Computed values

According to HSE06@PBE, the ordered In0.5Al0.5N (110) surface in #122 (6.6 Å thin film) has a calculated minimum direct band gap of 2.413 eV. Experimentally, In0.5Al0.5N (alloy, wurtzite, P63mc) has an optical gap of 2.56 eV (film, sputtered on sapphire, degenerate n-type 10^20-10^21 cm-3, Burstein-Moss shifted). According to PBEsol, cubic aluminum arsenide has a volume of 22.9 Å³ per atom. In the lab, it shows a volume of 22.67 Å³/atom (diffraction). At the SevenNet-l3i5 (machine-learned potential) level, calcium zirconium oxide in #74 shows a θD from the mean sound velocity of 594.7 K. According to LDA, the wurtzite indium(III) nitride (11-20) surface in #186 (3.5 Å thin film) has an average nearest-neighbor distance ⟨dNN⟩ of 2.026 Å, a film thickness measured between the outermost atomic centers of 1.790 Å and a separation of the closest pair of atoms of 2.026 Å. At the PBE level, the (11-20) surface of GaAlN2 in R-3m (4.4 Å film) shows a work function Φ of 4.64 eV. According to SevenNet-0 (machine-learned potential), Ba2ZrTiO6 (barium zirconium titanium oxide) in #123 has a volume of 14.3 Å³ per atom. At the MACE-MPA-0 (machine-learned potential) level, ordered Sc0.5In0.5N in #141 shows a stiffness matrix element C44 of 127.2 GPa. At the PBE+D3(BJ) level, Hf2ZrS4Se2 in #12 (remark: doubtful) shows an electron effective mass m* of 0.51 m_0. At the PBEsol level, an In atom occupying a Ga lattice site (site 3 of 3) in ordered Ga1.5Al0.5O3 in #8 (1 in every 9 substituted) shows a length of lattice vector a of 12.20 Å, a b lattice parameter of 3.033 Å, a cell parameter along the c axis of 5.834 Å, an average distance from the impurity site to the 4 nearest atoms of 2.014 Å and a change in cell volume per atom of 2.405 %. At the HSE06 level, the (100) surface of HfSiSe in P4/nmm (3.6 Å film) shows a calculated band gap of 0.46 eV. According to LDA, SnPb3Se4 in Pm-3m (remark: doubtful: the result may have an error that comes from the set-up or the analysis) has a G_Hill of 34.08 GPa, an E_VRH of 86.10 GPa, an isotropic Poisson ratio (VRH) of 0.263, an isotropic aggregate VP of 3.589 km s⁻¹, a polycrystalline transverse sound velocity of 2.035 km s⁻¹ and a θD from the mean sound velocity of 225.6 K. At the LDA level, the θ-aluminum oxide (100) surface (17.0 Å thin film) shows an ionisation energy of 7.08 eV. At the r2SCAN level, the (11-20) surface of In2PSb in R-3m (6.0 Å film) shows a density of states within about 0.2 eV of the Fermi energy of 0.663 states/eV per atom. According to PBE, an O atom occupying a F lattice site (10-fold site) in sodium yttrium fluoride in #166 (O doping level: 6.25%) has a net spin magnetization integrated over the cell of 0.999 μB and a largest on-site spin moment of 0.653 μB. At the r²SCAN+rVV10 level, a neutral Bi vacancy (site 2 of 2) in GeBi2Se4 in #160 (28-atom supercell, referenced to the pure elements) (remark: doubtful) shows a defect formation enthalpy ΔHf of 1.59 eV. According to PBE+D3(BJ), In4Ga2Se3S3 in #8 has a ΔEf of -0.51 eV per atom. At the r2SCAN level, the copper chromium diselenide (11-20) surface in #160 (5.5 Å thin film) shows a work function Φ of 5.11 eV. According to PBEsol, GaB2Al3As6 in #157 has a bulk modulus of 85 GPa. According to LDA, SnSi3Ge4 in P-43m has a volume of 22.1 Å³ per atom. According to HSE03, the ordered Cd0.5Zn0.5S (11-20) surface in #156 (5.9 Å thin film) has a calculated band gap of 3.19 eV. According to PBE+D3(BJ), a neutral In vacancy in InAlO3 (indium aluminum oxide) in #160 (35-atom host supercell) has a calculated maximum gap around the Fermi energy of 1.939 eV and a calculated energy of the lowest unoccupied state relative to the highest occupied state of 0.082 eV. At the RPBE level, the sphalerite-type cadmium telluride (110) surface (4.7 Å thin film) shows an ionisation energy of 5.32 eV. Measurements on the (110) surface of CdTe (F-43m) find an ionisation energy of 5.78 eV ((110) face). According to r2SCAN, ordered Ga0.5Al0.5As in #8 has a length of lattice vector a of 6.948 Å, a b lattice parameter of 12.03 Å and a cell parameter along the c axis of 6.949 Å. According to LDA, indium in #194 has a volume of 24.8 Å³ per atom. Measurements on In (I4/mmm) find a volume of 25.49 Å³/atom (diffraction). At the RPBE level, an atomically thin sheet of zirconium diselenide shows an E_vac − E_CBM of 5.01 eV. According to PET-OMAD-S+D3(BJ) (machine-learned potential), Sc2InAlGaN5 in #8 has a volume of 10.4 Å³ per atom. At the r2SCAN level, the Al5PAs3Sb (010) surface in #8 (6.1 Å thin film) shows an E_vac − E_CBM of 4.99 eV. According to PBE, a (101)-oriented surface of white tin (tin) (17.0 Å thin film) has an E_surf of 0.41 J m⁻². In the lab, Sn (I41/amd) shows a mean surface energy of 0.685 J/m² (at the melting point). According to LDA, the dimanganese antimonide (100) surface in #129 (3.9 Å thin film) (remark: not the ground state) has a density of states within about 0.2 eV of the Fermi energy of 0.966 states/eV per atom, a spin polarisation near the Fermi level of -41.14 % and a largest on-site spin moment of 3.439 μB. At the PET-OMat-S (machine-learned potential) level, Cs2SnI6 in Fm-3m shows a ΔEf of -1.06 eV per atom. At the MS2 level, an atomically thin sheet of ordered CrCl1.5Br1.5 (remark: doubtful) shows an ionisation energy of 6.98 eV. According to MACE-MPA-0 (machine-learned potential), Ti2NbN3 in Immm has a bulk modulus of 268 GPa.